Calculated properties

MgCd2Ir9 (space group Imm2); r²SCAN; density 18.38 g/cm³; mean distance to the nearest neighbour 2.696 Å; lattice constant a 8.282 Å; lattice constant b 8.945 Å; lattice constant c 4.828 Å; mean distance from Mg to its 12 nearest neighbours 2.750 Å
delafossite copper(I) ferrite (space group R-3m); r²SCAN; volume 11.3 Å³ per atom; vs measured: volume = 11.41 Å³/atom (diffraction)
rock-salt gallium monophosphide; r2SCAN+rVV10; volume 16.6 Å³ per atom; vs measured: GaP (F-43m): volume = 20.24 Å³/atom (diffraction)
LaCoAl5 (space group P4/mmm), under 1.5 GPa; HSE; lowest optical phonon at the zone centre (negative if imaginary) 142.0 cm⁻¹